Calculated properties

We ran PBE on cubic RuPd (No. 221) and found that its electronic density of states near the Fermi level (within about 0.2 eV) is 1.137 states/eV per atom, its mean magnitude of the group velocity on the Fermi surface is 4.653 10⁵ m/s and its total energy with respect to the P4/mmm structure is 241.6 meV atom⁻¹.

When SnO2 (P3121) is calculated with LDA, the lowest optical-branch frequency at the BZ center (negative for an imaginary mode) is 106.1 cm⁻¹, the mean electronic dielectric constant ε<sub>∞</sub> is 4.433 and the directionally averaged long-wavelength refractive index is 2.105. As measured, SnO2 (rutile, P42/mnm) has an electronic permittivity of 3.9 and a refractive index of 2.006.

We ran PBEsol+D3(BJ) on trigonal InB<sub>2</sub>N<sub>2</sub>Sb (No. 156) and found that its electronic density of states near the Fermi level (within about 0.2 eV) is 0.128 states/eV per atom.

We ran rigid-ion Morse (force field) on tetragonal zirconium(IV) oxide (under uniaxial strain of +1.2% in the [001] direction) (remark: doubtful: this method may have relaxed the cell to another structure than the given one) and found that its mean atomic volume is 11.1 Å³/atom. Measurements on unstrained ZrO2 (P42/nmc) find a volume of 11.16 Å³/atom (diffraction).

We ran PBE on Ni2GeSi (P21/m) (+2.4% biaxial strain in the (001) plane) and found that its electronic density of states near the Fermi level (within about 0.2 eV) is 0.265 states/eV per atom.

We ran PET-OMAD-S (machine-learned potential) on MnP-type NiSi (Pnma) (at 5 GPa) (remark: without LO-TO splitting) and found that its highest Γ-point phonon frequency is 423 cm⁻¹. As measured, NiSi (Pnma) has a highest zone-centre phonon of 398 cm⁻¹ (film, Raman scattering at room temperature).

We ran PBE on AlB2-type TiB2 (P6/mmm) (remark: doubtful) and found that its ħω_p (directional average) is 3.550 eV and its ħω_p,ab is 3.639 eV.

We ran WC on monoclinic lanthanum orthotantalate (No. 13) (under uniaxial strain of +0.5% in the [001] direction) and found that its calculated band-gap energy is 3.81 eV.

We ran r²SCAN on an isolated sheet of ordered In<sub>0.5</sub>Ga<sub>0.5</sub>S (+0.5% in-plane biaxial strain) (remark: without LO-TO splitting) and found that its highest Γ-point phonon frequency is 331 cm⁻¹.

When forsterite (dimagnesium silicate) (No. 62) (pressurized to 2.5 GPa) is calculated with rigid-ion Morse (force field), the mean atomic volume is 10.4 Å³/atom. Experimentally, Mg2SiO4 (Pnma) at ambient pressure has a volume of 10.34 Å³/atom (diffraction).

We ran LDA on rhombohedral sodium ferrite (No. 166) (non-spin-polarized) (remark: doubtful) and found that its electronic density of states near the Fermi level (within about 0.4 eV) is 0.979 states/eV per atom.

When hexagonal Co<sub>4</sub>MgGe (No. 187) is calculated with SevenNet-l3i5 (machine-learned potential), the isotropic shear modulus μ (Hill approximation) is 54.36 GPa, the polycrystalline Young's modulus (Hill) is 145.3 GPa, the stiffness matrix element C11 is 248.8 GPa, the stiffness matrix element C12 is 119.4 GPa, the stiffness matrix element C13 is 67.22 GPa and the stiffness matrix element C33 is 323.8 GPa.

When orthorhombic InAuAl<sub>2</sub>P<sub>4</sub> (No. 25) (under uniaxial strain of -1.6% in the [010] direction) is calculated with PBEsol, the electronic density of states near the Fermi level (within about 0.2 eV) is 0.316 states/eV per atom, the E<sub>strain</sub> is 0.778 meV atom⁻¹ and the axial stress under uniaxial loading (tensile positive) is -0.976 GPa.

When monoclinic CuGaSiO4 (#9) is calculated with HSE06+D4, the calculated direct band gap is 2.251 eV.

When an isolated sheet of TiSnS<sub>4</sub> is calculated with PBE, the electronic density of states near the Fermi level (within about 0.2 eV) is 0.138 states/eV per atom.

When tetragonal Li<sub>4</sub>Cu<sub>2</sub>GeSb (No. 115) (biaxially strained by +1.2% in the (100) plane) is calculated with PBE, the electronic density of states near the Fermi level (within about 0.2 eV) is 0.215 states/eV per atom, the E<sub>strain</sub> is 1.612 meV atom⁻¹ and the direction-averaged in-plane stress σ<sub>ip</sub> (positive for tension) is 1.558 GPa.